r²SCAN+rVV10 run on WMo2VSe8 (P-6m2), +0.5% biaxial strain in the (0001) plane finished: net magnetization = 0.08 μB per atom
DFT-LDA run on ScFe6Sn6 (P6/mmm) finished: net magnetization = 0.93 μB per atom
DFT-LDA run on TiReS3Se (P3m1), -2% biaxial strain in the (0001) plane finished: net magnetization = 0.00 μB per atom
LDA+U run on rhombohedral ordered NiHf0.5Ti0.5O3 (R3), +1.6% biaxial (0001) strain at constant perpendicular cell length finished: net magnetization = 0.40 μB per atom
DFT (PBEsol) run on orthorhombic Ag2NiGeO4 (Pmm2), (001) plane strained biaxially by -1% finished: net magnetization = 0.08 μB per atom
DFT (PBEsol) run on orthorhombic CrScF5 (Immm) finished: net magnetization = 0.57 μB per atom
DFT (PBEsol) run on Co2NiFe (I4/mmm) finished: net magnetization = 1.59 μB per atom
r2SCAN meta-GGA run on orthorhombic MnCoNi2 (Pmmm), uniaxial [001] strain of -4.5% finished: net magnetization = 0.00 μB per atom
r2SCAN meta-GGA run on tetragonal Sr2ZrMnO6 (P4/mmm) (remark: not the ground state) finished: net magnetization = 0.30 μB per atom
DFT (PBE) run on tetragonal MnPdCo2 (P4mm), uniaxial [001] strain of +0.75% finished: net magnetization = 1.74 μB per atom
DFT (PBE) run on YCr4Al8 (I4/mmm) finished: net magnetization = 0.00 μB per atom
DFT (PBE) run on tetragonal LiMnAs (P4/nmm) finished: net magnetization = 0.55 μB per atom
DFT (PBEsol) run on tetragonal MnCuAlSn (P4mm), (001) plane strained biaxially by +3.6% finished: net magnetization = 0.00 μB per atom
SCAN run on tetragonal CdVO3 (P4mm) finished: net magnetization = 0.18 μB per atom; vs experimental value: CdVO3 (Pnma): net moment = 0.2 μB/atom (roughly, at 2 K, by SQUID magnetometry, on a polycrystal)
RPBE run on L12 Fe3Pt, under an applied pressure of 3 GPa finished: net magnetization = 2.14 μB per atom; vs experimental value: Fe3Pt (Cu3Au type, Pm-3m) at ambient pressure: saturation moment per atom = 2.24 μB (0 K, ordered state)
LAK run on Fe2Ni3Ag3 (P4mm) finished: net magnetization = 1.09 μB per atom
r2SCAN meta-GGA run on L12 Pt3Ni (Pm-3m) (remark: not the ground state; doubtful) finished: net magnetization = 0.44 μB per atom
PBE+U run on tetragonal MnHg2F6 (P4_2/mnm) finished: net magnetization = 0.56 μB per atom
WC run on cubic Nb4FeS8 (F-43m) finished: net magnetization = 0.32 μB per atom
optB86b-vdW run on MnCuSb (F-43m) (remark: not the ground state) finished: net magnetization = 1.42 μB per atom
DFT (PBE) run on cubic MgCr4O8 (F-43m), (001) plane strained biaxially by +1% finished: net magnetization = 0.77 μB per atom
AM05 run on monoclinic Pd3Ni5 (Pm), +2.4% biaxial (001) strain at constant perpendicular cell length finished: net magnetization = 0.56 μB per atom
r2SCAN meta-GGA run on monoclinic Mn3CoP4O16 (Pm) finished: net magnetization = 0.00 μB per atom
r2SCAN meta-GGA run on monoclinic Mn3SnAs4O16 (Pm) finished: net magnetization = 0.54 μB per atom